Q: What does DFT-PBEsol give for AlCoPtTi (space group Pmmm) ((001)-plane biaxial strain: -2.4%)?
A: The magnetic moment is 0.21 μB/atom.

Q: What does DFT-PBE give for Ni6Sn4C (space group P63/mmc)?
A: The magnetic moment is 0.00 μB/atom.

Q: What does DFT-PBE give for Mn2Ir4HgGe (space group R-3m) (+3% biaxial strain in the (0001) plane)?
A: The magnetic moment is 1.02 μB/atom.

Q: What does DFT-r2SCAN give for Ni2SbO5 (space group I41/amd)?
A: The magnetic moment is 0.38 μB/atom.

Task: estimate the revPBE result for Cu3Au-type Pt3V.
Answer: magnetic moment 0.31 μB/atom
In the lab, it shows a saturation moment per atom of 0.025 μB (4.2 K, high-field magnetization to 150 kOe).

Task: estimate the rev-vdW-DF2 result for PtSe2Te2V (space group P2/m).
Answer: magnetic moment 0.24 μB/atom

Task: estimate the PBEsol+D3(BJ)+U result for Ga3GdO6 (space group R3).
Answer: magnetic moment 0.70 μB/atom

Q: What does DFT-HSE06 give for AuFeSe2 (space group Amm2)?
A: The magnetic moment is 0.83 μB/atom.

Task: estimate the optB88-vdW result for Cd2CrMnPt2 (space group Pm).
Answer: magnetic moment 0.00 μB/atom

Q: What does DFT-PBE give for CrN3NbV (space group P-62c)?
A: The magnetic moment is 0.22 μB/atom.

Task: estimate the DFT (LDA) result for Hf3V2Te10 (space group P-3m1).
Answer: magnetic moment 0.15 μB/atom

Task: estimate the DFT (LDA) result for MoReSe4 (space group P-6m2).
Answer: magnetic moment 0.00 μB/atom

Task: estimate the DFT-PBEsol result for CaFeO2 (space group P4/mmm).
Answer: magnetic moment 0.76 μB/atom

Q: What does revPBE give for Fe4SrZr (space group F-43m)?
A: The magnetic moment is 1.18 μB/atom.

Q: What does PBE+U give for AgBa2O6V2 (space group I4/mmm)?
A: The magnetic moment is 0.00 μB/atom.

Q: What does DFT-r2SCAN give for AgMn3Na5O6 (space group C2/c)?
A: The magnetic moment is 0.00 μB/atom.

Q: What does PW91 give for Co3Ge2SiTi3 (space group P-62m) ((0001)-plane biaxial strain: +1%)?
A: The magnetic moment is 0.12 μB/atom.

Q: What does DFT (LDA) give for B2FeNi3 (space group Fmm2) (remark: not the ground state)?
A: The magnetic moment is 0.25 μB/atom.

Q: What does DFT-PBEsol give for Fe6NiPd (space group P4/mmm) (biaxially strained by -4.5% in the (001) plane, cell otherwise fixed) (remark: doubtful)?
A: The magnetic moment is 1.95 μB/atom.

Q: What does RPBE give for RuBC (space group P-6m2) (remark: not the ground state)?
A: The magnetic moment is 0.33 μB/atom.

Task: estimate the DFT-PBEsol result for MoCr3O8 (space group P2/m) (-2.4% uniaxial strain along [001], other dimensions held).
Answer: magnetic moment 0.59 μB/atom

Task: estimate the WC result for BCoFe (space group Amm2).
Answer: magnetic moment 0.94 μB/atom

Task: estimate the DFT-r2SCAN result for MnO2 (space group P42nm) (+1% uniaxial strain along [110], other dimensions held).
Answer: magnetic moment 0.00 μB/atom

Task: estimate the DFT-PBEsol result for cubic perovskite CoO3Sr (space group Pm-3m) (remark: doubtful).
Answer: magnetic moment 0.49 μB/atom
Measurements on it find a net moment of 0.5 μB/atom (on a bulk sample).

Task: estimate the DFT-PBEsol result for B4FeMnMo4 (space group P4/m) ((001)-plane biaxial strain: +1%).
Answer: magnetic moment 0.39 μB/atom

Q: What does DFT-r2SCAN give for MnZn (space group Pm-3m) (remark: not the ground state)?
A: The magnetic moment is 1.78 μB/atom.

Q: What does DFT-r2SCAN give for MnO3Rb3 (space group P21/c)?
A: The magnetic moment is 0.00 μB/atom.

Q: What does WC give for CoNi (space group P4/mmm) ((001)-plane biaxial strain: +1.5%)?
A: The magnetic moment is 1.11 μB/atom.
Experimentally, unstrained Co0.5Ni0.5 (alloy, Fm-3m) has a saturation moment per atom of 1.14 μB.

Task: estimate the PBE+U result for CuCoAsO4 (space group Cmcm).
Answer: magnetic moment 0.00 μB/atom

Q: What does MS2 give for a sheet of VS2 (on the lattice of WS2)?
A: The magnetic moment is 0.33 μB/atom.

Task: estimate the DFT (LDA) result for Cr2NbO8Ti (space group Cmmm) (constrained to the TiRu2NbO8 lattice).
Answer: magnetic moment 0.42 μB/atom

Q: What does DFT-PBEsol give for CrSeTe (space group P3m1) (sheared by +1.5% between the [0001] and [11-20] axes)?
A: The magnetic moment is 0.78 μB/atom.